{"compound": "AgBaBi", "space_group": "P63/mmc, no. 194", "method": "DFT (r2SCAN)", "volume [Å³/atom]": 33.5, "observed": "volume = 32.39 Å³/atom (diffraction)"}
{"compound": "Ag2AlInLa", "space_group": "P4/mmm, no. 123", "system": "superlattice with a 2 + 2 repeat", "method": "PET-OMat-S (machine-learned potential)", "volume [Å³/atom]": 23.5}
{"compound": "AlNbZr", "space_group": "P4/nmm, no. 129", "method": "PET-MAD-S 1.6 (machine-learned potential)", "volume [Å³/atom]": 19.8}
{"compound": "Ca2Pd2Al2SiGe", "space_group": "Pm", "system": "1 + 1 superlattice", "method": "PET-OMat-S (machine-learned potential)", "volume [Å³/atom]": 20.9}
{"compound": "GePrTi", "space_group": "P4/nmm, no. 129", "method": "DFT-PBEsol", "volume [Å³/atom]": 21.1, "observed": "volume = 22.24 Å³/atom (diffraction)"}
{"compound": "GeS2", "space_group": "P21/c, no. 14", "method": "MACE-MPA-0+D3(BJ) (machine-learned potential)", "remark": "doubtful: it relaxed to a cell whose proportions differ from the given one's by over 8%", "volume [Å³/atom]": 24.3, "observed": "GeS2 (I-42d): volume = 22.88 Å³/atom (diffraction)"}
{"compound": "AsCuGeTe", "space_group": "R3m, no. 160", "method": "DFT-PBEsol", "volume [Å³/atom]": 24.2}
{"compound": "Co2Si2Zr", "space_group": "I4/mmm, no. 139", "method": "BEEF-vdW", "volume [Å³/atom]": 13.5}
{"compound": "ordered Hf0.5Zr0.5NiGe2", "space_group": "P4mm, no. 99", "method": "DFT-PBEsol", "volume [Å³/atom]": 15.6}
{"compound": "AsCsCu3KPRb", "space_group": "R3m, no. 160", "system": "superlattice with a 2 + 2 repeat", "method": "DFT-PBEsol", "volume [Å³/atom]": 26.3}
{"compound": "PdPtSi", "space_group": "P4/nmm", "system": "1 + 1 superlattice", "method": "DFT-PBEsol", "volume [Å³/atom]": 15.2}
{"compound": "ordered MgSn0.5Ge0.5O3", "space_group": "C2/m, no. 12", "system": "superlattice with a 1 + 1 repeat", "method": "MACE-MPA-0+D3(BJ) (machine-learned potential)", "volume [Å³/atom]": 10.1}
{"compound": "GaPd4ZnZr2", "space_group": "P-6m2, no. 187", "system": "superlattice with a 2 + 2 repeat", "method": "PET-OMAD-S (machine-learned potential)", "volume [Å³/atom]": 16.7}
{"compound": "Ge2Hf6N", "space_group": "P-31m, no. 162", "method": "hybrid DFT (HSE06)", "volume [Å³/atom]": 19.7}
{"compound": "Rb2Pb2AsBi", "space_group": "P3m1", "method": "DFT-PBEsol", "volume [Å³/atom]": 38.0}
{"compound": "Hf2Zr2MnFe3", "space_group": "P4/mmm", "system": "4 + 4 superlattice", "method": "MACE-MPA-0 (machine-learned potential)", "volume [Å³/atom]": 15.8}